Calculated properties

At the SevenNet-0 (machine-learned potential) level, Sn2AuNi2 (P3m1) shows a polycrystalline shear modulus in the Voigt-Reuss-Hill approximation of 18.10 GPa, a polycrystalline Young's modulus (Hill) of 51.69 GPa, a single-crystal elastic constant C11 of 141.7 GPa, a single-crystal elastic constant C12 of 116.6 GPa, a single-crystal elastic constant C13 of 94.16 GPa and a single-crystal elastic constant C33 of 182.4 GPa.

According to PET-OMAD-S (machine-learned potential), MoNbTi (P3m1) has a polycrystalline shear modulus in the Voigt-Reuss-Hill approximation of 48.31 GPa, a polycrystalline Young's modulus (Hill) of 131.8 GPa, a single-crystal elastic constant C11 of 225.0 GPa, a single-crystal elastic constant C12 of 140.6 GPa, a single-crystal elastic constant C13 of 131.4 GPa and a single-crystal elastic constant C33 of 201.9 GPa.

According to PET-OMat-S (machine-learned potential), Cu2NiLa (P6_3/mmc) has a polycrystalline shear modulus in the Voigt-Reuss-Hill approximation of 21.99 GPa, a polycrystalline Young's modulus (Hill) of 60.63 GPa, a single-crystal elastic constant C11 of 131.1 GPa, a single-crystal elastic constant C12 of 88.08 GPa, a single-crystal elastic constant C13 of 49.78 GPa and a single-crystal elastic constant C33 of 120.5 GPa.

According to HSE, SnCu2MgSe4 (P-42m) has a polycrystalline shear modulus in the Voigt-Reuss-Hill approximation of 22.64 GPa, a polycrystalline Young's modulus (Hill) of 59.84 GPa, a single-crystal elastic constant C11 of 75.07 GPa, a single-crystal elastic constant C12 of 48.45 GPa, a single-crystal elastic constant C13 of 45.82 GPa and a single-crystal elastic constant C33 of 73.12 GPa.

According to MACE-MPA-0 (machine-learned potential), Sn4PdNi2 (P1) has a polycrystalline shear modulus in the Voigt-Reuss-Hill approximation of 38.84 GPa, a polycrystalline Young's modulus (Hill) of 102.5 GPa, a frequency of the highest optical mode at Γ in the computed cell of 209.1 cm^-1, a formation energy referenced to the C2/m phases of Ni3Sn4 and Pd3Sn4 of 11.04 meV atom⁻¹, a Hill-averaged Poisson ratio of 0.320 and a polycrystalline longitudinal sound velocity of 4.132 km/s.

At the PET-OMat-S (machine-learned potential) level, Ga2PdIrSr (P4/nmm) shows a polycrystalline shear modulus in the Voigt-Reuss-Hill approximation of 16.27 GPa, a polycrystalline Young's modulus (Hill) of 46.13 GPa, a single-crystal elastic constant C11 of 128.9 GPa, a single-crystal elastic constant C12 of 59.20 GPa, a single-crystal elastic constant C13 of 85.94 GPa and a single-crystal elastic constant C33 of 124.3 GPa.

According to MACE-MPA-0 (machine-learned potential), Zr2VN2 (C2/m) has a polycrystalline shear modulus in the Voigt-Reuss-Hill approximation of 98.72 GPa, a polycrystalline Young's modulus (Hill) of 255.8 GPa, a Hill-averaged Poisson ratio of 0.295, a polycrystalline longitudinal sound velocity of 7.157 km/s, a S-wave velocity of the polycrystalline material of 3.856 km/s and a Debye characteristic temperature from elastic data of 544.0 K.

According to PET-MAD-S 1.6 (machine-learned potential), In2YN3 (Immm) has a polycrystalline shear modulus in the Voigt-Reuss-Hill approximation of 93.99 GPa, a polycrystalline Young's modulus (Hill) of 235.8 GPa, a Hill-averaged Poisson ratio of 0.254, a polycrystalline longitudinal sound velocity of 6.158 km/s, a S-wave velocity of the polycrystalline material of 3.535 km/s and a Debye characteristic temperature from elastic data of 493.8 K.

According to SevenNet-l3i5+D3(BJ) (machine-learned potential), Cu2CaSr3Sb2 (P-4m2) has a polycrystalline shear modulus in the Voigt-Reuss-Hill approximation of 13.18 GPa, a polycrystalline Young's modulus (Hill) of 35.82 GPa, a frequency of the highest optical mode at Γ in the computed cell of 157.9 cm^-1, a formation energy referenced to the Fm-3m phases of Sr2CuSb and Ca2CuSb of 10.69 meV atom⁻¹, a Hill-averaged Poisson ratio of 0.359 and a polycrystalline longitudinal sound velocity of 3.458 km/s.

At the MACE-MPA-0 (machine-learned potential) level, BeTe (F-43m) shows a polycrystalline shear modulus in the Voigt-Reuss-Hill approximation of 37.83 GPa, a polycrystalline Young's modulus (Hill) of 95.21 GPa, a single-crystal elastic constant C11 of 97.60 GPa, a single-crystal elastic constant C12 of 49.72 GPa, a single-crystal elastic constant C44 of 51.41 GPa and a Hill-averaged Poisson ratio of 0.258. Measurements on BeTe (F-43m) find a C11 of 89 GPa (film, Raman frequencies of folded acoustic phonons).

At the SevenNet-l3i5 (machine-learned potential) level, Rb4IBr3F4 (Amm2) shows a polycrystalline shear modulus in the Voigt-Reuss-Hill approximation of 6.34 GPa, a polycrystalline Young's modulus (Hill) of 16.89 GPa, a frequency of the highest optical mode at Γ in the computed cell of 282.4 cm^-1, a formation energy referenced to the I4/mmm phases of RbIF and RbBrF of -5.134 meV atom⁻¹, a Hill-averaged Poisson ratio of 0.333 and a polycrystalline longitudinal sound velocity of 2.604 km/s.

According to GGA-PBEsol, Al3InP2As2 (Cm) has a polycrystalline shear modulus in the Voigt-Reuss-Hill approximation of 38.79 GPa, a polycrystalline Young's modulus (Hill) of 99.13 GPa, a Hill-averaged Poisson ratio of 0.278, a Vickers hardness (empirical model) of 5.857 GPa, a polycrystalline longitudinal sound velocity of 5.831 km/s and a S-wave velocity of the polycrystalline material of 3.234 km/s.

According to PET-MAD-S 1.6 (machine-learned potential), Zn2Ag2Ca (I4/mmm) has a polycrystalline shear modulus in the Voigt-Reuss-Hill approximation of 13.01 GPa, a polycrystalline Young's modulus (Hill) of 36.30 GPa, a single-crystal elastic constant C11 of 59.25 GPa, a single-crystal elastic constant C12 of 53.25 GPa, a single-crystal elastic constant C13 of 56.06 GPa and a single-crystal elastic constant C33 of 81.16 GPa.

According to PET-OMat-S (machine-learned potential), Ti12Al6C5N (P-31m) has a polycrystalline shear modulus in the Voigt-Reuss-Hill approximation of 110.5 GPa, a polycrystalline Young's modulus (Hill) of 260.4 GPa, a frequency of the highest optical mode at Γ in the computed cell of 671.5 cm^-1, a formation energy referenced to the P63/mmc phases of Ti2AlN and Ti2AlC of -4.548 meV atom⁻¹, a Hill-averaged Poisson ratio of 0.179 and a polycrystalline longitudinal sound velocity of 8.361 km/s.

According to EAM (force field), Pt3Co2 (Fmmm) has a polycrystalline shear modulus in the Voigt-Reuss-Hill approximation of 70.80 GPa, a polycrystalline Young's modulus (Hill) of 193.9 GPa, a single-crystal elastic constant C11 of 367.8 GPa, a single-crystal elastic constant C12 of 182.6 GPa, a single-crystal elastic constant C13 of 219.6 GPa and a single-crystal elastic constant C33 of 271.8 GPa.

According to HSE, PdRb2Cl3I (Amm2) has a polycrystalline shear modulus in the Voigt-Reuss-Hill approximation of 6.08 GPa, a polycrystalline Young's modulus (Hill) of 15.26 GPa, a Hill-averaged Poisson ratio of 0.256, a polycrystalline longitudinal sound velocity of 2.356 km/s, a S-wave velocity of the polycrystalline material of 1.350 km/s and a Debye characteristic temperature from elastic data of 134.8 K.